Simulation summary

ScGe2InTe5 [P3m1] by rev-vdW-DF2 -> lattice constant a 4.211 Å, lattice constant c 17.00 Å, density 5.998 g/cm³, mean distance to the nearest neighbour 2.914 Å
Mn6SnGeC2 [P4/mmm], -1.5% biaxial strain in the (001) plane by PET-OMat-S (machine-learned potential) -> volume 11.2 Å³/atom
titanium orthosilicate (TiSiO4) [Cmmm], lattice parameters set to SnSiO4 values by GGA-PBEsol -> lowest optical phonon at the zone centre (negative if imaginary) -137.3 cm⁻¹
cubic perovskite lead metastannate [Pm-3m] by GW (G₀W₀@LDA) -> computed smallest direct gap 3.513 eV; vs measured: PbSnO3 (Fd-3m): band gap = 2.8 eV (powder, UV-vis diffuse reflectance)
BaLiP [P-62m] by MACE-MPA-0 (machine-learned potential) (remark: without LO-TO splitting) -> top optical phonon 257 cm-1
A-type yttria, +2% equibiaxial strain in (10-10) by CHGNet 0.3.0 (machine-learned potential) (remark: without LO-TO splitting) -> top optical phonon 480 cm-1; vs measured: unstrained Y2O3 (Ia-3): highest zone-centre phonon = 592 cm⁻¹ (powder, Raman)
SrHfI2 [P-3m1] by SevenNet-l3i5 (machine-learned potential) -> energy of formation -0.55 eV/atom
Cr3HfSr4O12 [Cmmm] by PBE+U -> energy of formation -2.87 eV/atom